Computed values

HSE06+D3(BJ) predicts that GeBiSe (space group C2/m) has a calculated band gap of 0.29 eV. HSE predicts that zircon-type scandium phosphate has a calculated band gap of 6.69 eV. Experiment gives it a band gap of 7.2 eV. WC gives Pd2AgGa (space group P4/mmm) a calculated band gap of 0.00 eV. M08-HX predicts that IrSnSe (space group P21/c) has a calculated band gap of 3.02 eV. HSE gives LuScSe4 (space group P4/nmm) (2/2 SL) a calculated band gap of 0.00 eV. optB88-vdW predicts that TaNbPt2Se6Te2 (space group P3m1) (2 + 2 superlattice) has a calculated band gap of 0.00 eV. DFT-LDA predicts that Mg2TiVIr2Zn2 (space group Pmn21) (2/2 SL) has a calculated band gap of 0.00 eV. HSE predicts that FeIr2Co (space group P4/mmm) has a calculated band gap of 0.00 eV. WC predicts that ordered InAs0.5P0.5 (space group P4/mmm) (1/1 SL) has a calculated band gap of 0.00 eV. GGA-PBEsol predicts that ordered Ba0.5Sr0.5SnN2 (space group I-4) (1/1 SL) has a calculated band gap of 1.23 eV. GW (G0W0 from r²SCAN) predicts that ordered Ba0.5Sr0.5O2 (space group P-1) (2/2 SL) (remark: doubtful: the cells may differ in a second way, such as a distortion that only some of them made, so their differences needn't come from the stated change) has a calculated band gap of 4.61 eV. PBEsol+D3 predicts that BaMgPb (space group Pnma) has a calculated band gap of 0.00 eV. HSE12 predicts that CrMnP2 (space group Pmn21) has a calculated band gap of 0.00 eV. DD-r²SCANH predicts that ordered LiTa0.5Nb0.5FeSn (space group P-4m2) (1/1 SL) has a calculated band gap of 1.05 eV. GGA-PBEsol gives Cu4InSb (space group F-43m) a calculated band gap of 0.00 eV. sX-LDA gives Ba2Ca2SeSTe2 (space group Pm) (1 + 1 superlattice) a calculated band gap of 1.84 eV.